First-principles data

According to SevenNet-0 (machine-learned potential), CuMg4S5 (I4/mmm, #139) (remark: without LO-TO splitting) has a top zone-centre optical mode of 297 cm⁻¹.
According to GFN1-xTB (tight binding), w-boron arsenide (remark: without LO-TO splitting) has a top zone-centre optical mode of 710 cm⁻¹. In the lab, BAs (zinc blende, F-43m) shows a highest zone-centre phonon of 698 cm⁻¹ (single crystal, 294 K, Raman spectroscopy).
According to PET-OMat-S (machine-learned potential), GaAlP2 (R3m) (on the lattice of InAlP2) (remark: without LO-TO splitting) has a top zone-centre optical mode of 368 cm⁻¹.
At the DFT-PBEsol level, Al2CoRu (P4/mmm, #123) (remark: without LO-TO splitting) shows a top zone-centre optical mode of 387 cm⁻¹.
At the PET-OMat-S (machine-learned potential) level, B2Fe5Sn (I4/mcm, #140) (remark: without LO-TO splitting) shows a top zone-centre optical mode of 642 cm⁻¹.
According to GFN1-xTB (tight binding), zincblende copper(I) chloride (F-43m, #216) (under uniaxial strain of +2% in the [001] direction) (remark: without LO-TO splitting) has a top zone-centre optical mode of 221 cm⁻¹. In the lab, unstrained CuCl (F-43m) shows a highest zone-centre phonon of 166 cm⁻¹ (4.2 K, inelastic neutron scattering).
At the MACE-MPA-0 (machine-learned potential) level, VNbC2 (P-6m2) (on the lattice of TaNbC2) (remark: without LO-TO splitting) shows a top zone-centre optical mode of 528 cm⁻¹.
At the DFT-PBEsol level, silver chromium disulfide (AgCrS2) (R3m, #160) (biaxially strained by -1% in the (0001) plane) (remark: without LO-TO splitting) shows a top zone-centre optical mode of 382 cm⁻¹.